Computed values

crystal; symmetry; case; functional; result; experiment
bismuth selenoiodide; #186; -; r2SCAN+D4; volume per atom 35.2 Å³ per atom; BiSeI (Pnma): volume 32.34 Å³/atom (293 K, diffraction)
NiAs-type magnesium telluride; -; biaxially strained by +0.5% in the (0001) plane; GGA-PBEsol; "lowest zone-center optical phonon frequency (negative if imaginary) 93.12 cm-1; mean high-frequency relative permittivity 9.079; long-wavelength index of refraction (isotropic average) 3.013"; -